BIn4P5 (Cm), under biaxial strain of +1% in the (001) plane by r²SCAN → first-shell In bond distance (max.) 2.600 Å, strain perpendicular to the (001) plane -0.760 %
LaO6Sc2Y (Cm), under biaxial strain of +1% in the (001) plane by LDA → average volume per atom 13 Å³/atom
BaF4Hg (R-3m) by PBEsol (remark: doubtful) → hole conductivity effective mass (directional harmonic mean) 2.442 m0
GePbSi14 (P-42m), +0.8% uniaxial deformation along [001] by PBE (remark: doubtful: the gap is so narrow that the bands may be crossed or inverted) → calculated band gap Eg 0.1 eV
MgCuPCl (Pmm2), at 1.5 GPa by PBE → average volume per atom 22 Å³/atom
CsCl-type AgSc by r²SCAN → average volume per atom 20 Å³/atom; vs lab value: volume 19.86 Å³/atom (diffraction)
L10 FeNi, (001)-plane biaxial strain: +2.4%, cell clamped out of plane by PBEsol → average nearest-neighbor distance 2.520 Å, shortest Ni–neighbor distance in the first coordination shell 2.520 Å, first-shell Ni bond distance (max.) 2.535 Å
ordered CuAl0.5Ga0.5O2 (P-3m1) by SevenNet-0 (machine-learned potential) → K0 164 GPa